DFT results

At the r2SCAN meta-GGA level, the (11-20) surface of Ti2Ir3Sn2 in R3m (8.8 Å film) shows a nearest-neighbor distance averaged over all atoms of 2.581 Å, a film thickness t from the outermost nuclear positions of 7.270 Å and a minimum interatomic distance of 2.458 Å. According to r2SCAN+D3(BJ)-ATM, an iridium-on-copper substitution ($\mathrm{Ir_{Cu}}$) in orthorhombic CuC$_{2}$N$_{3}$ in Cmcm, #63 (substitution level 1/6) has a net μ$_{spin}$ per cell of 2 Bohr magnetons and a maximum site-projected spin moment of 0.917 Bohr magnetons. According to DFT-LDA, the (010) surface of InBiO4 in Cmmm (10.6 Å film) has an ionisation energy of 7.51 eV. According to r2SCAN meta-GGA, tetragonal YGe in I4$_{1}$/amd, #141 has a length of lattice vector a of 4.119 Å, a c of 21.53 Å, a ρ$_{calc}$ of 5.873 g/cm³, a nearest-neighbor distance averaged over all atoms of 2.866 Å and a minimum interatomic distance of 2.766 Å. At the DFT-LDA level, a nanosheet of monoclinic ordered WS$_{1.5}$Te$_{0.5}$ in C2/m, #12 (1 ML) (remark: doubtful) shows a direction-averaged hole mass m$_{h}$ (harmonic mean) of 4.517 mₑ. At the GGA-PBEsol level, tetragonal La$_{2}$FeIn$_{8}$ in P4/mmm, #123 (remark: not the ground state) shows a density of states N(E) averaged over approximately E$_{F}$ ± 0.4 eV of 0.627 states/eV per atom, a degree of spin polarisation around E$_{F}$ of -31.37 % and a maximum site-projected spin moment of 1.679 Bohr magnetons. According to HSE06+D3, a nanosheet of monoclinic Ge$_{2}$PtSe$_{2}$Te$_{2}$ in C2/m, #12 (3-layer-thick film) has a calculated band gap E$_{g}$ of 0.81 eV. At the SevenNet-l3i5 (machine-learned potential) level, a neutral Ce-on-Al antisite (4-fold site) in CePtAl4Ge2 in R-3m (32-atom cell, from the pure elements) shows a defect formation energy of 0.95 eV. According to r2SCAN meta-GGA, tetragonal LaPd$_{2}$Sb$_{2}$ (100) in P4/nmm, #129 (thickness t = 9.3 Å) has a nearest-neighbor distance averaged over all atoms of 2.732 Å, a film thickness t from the outermost nuclear positions of 7.675 Å and a minimum interatomic distance of 2.580 Å. According to PBEsol+D3, a nanosheet of orthorhombic ordered GaTe$_{0.5}$Se$_{0.5}$ in Pnma, #62 (1 ML) has a direction-averaged hole mass m$_{h}$ (harmonic mean) of 3.306 mₑ. At the r2SCAN meta-GGA level, a film with its surfaces parallel to the (100) planes of Na$_{3}$CrO$_{4}$ (~10 Å thick, indexed on the ordered crystal's axes, outermost O replaced by S) shows a net magnetization of 0.12 μB/atom. At the HSE06 hybrid DFT level, a molybdenum-on-copper substitution ($\mathrm{Mo_{Cu}}$) in orthorhombic CuSiO$_{3}$ in Pmma, #51 (substitution level 1/6) (remark: not the ground state; doubtful) shows a calculated max. energy gap near E$_{F}$ of 1.686 eV. In the lab, undoped CuSiO3 (dehydrated dioptase, R-3) shows a band gap of 3.52 eV (powder, 300 K, UV-VIS reflectance). According to r2SCAN meta-GGA, a (111)-oriented surface of rubidium hexaiodopalladate in Fm3̄m (12.8 Å thick layer) has a conduction band minimum below the vacuum level of 5.40 eV. At the HSE06 hybrid DFT level, hexagonal Mg$_{4}$PtPdGe$_{2}$ (11$\bar{2}$0) in P$\bar{6}$m2, #187 (thickness t = 8.8 Å) (remark: doubtful) shows a vacuum work function of 4.14 eV. According to r2SCAN meta-GGA, monoclinic Pb$_{4}$SnS$_{5}$ (010) in C2/m, #12 (thickness t = 4.1 Å) has an ionisation energy of 4.92 eV. At the HSE06 hybrid DFT level, rhombohedral Sc$_{2}$Te$_{3}$ (0001) in R$\bar{3}$c, #167 (thickness t = 13.2 Å) shows an ionisation energy of 6.07 eV.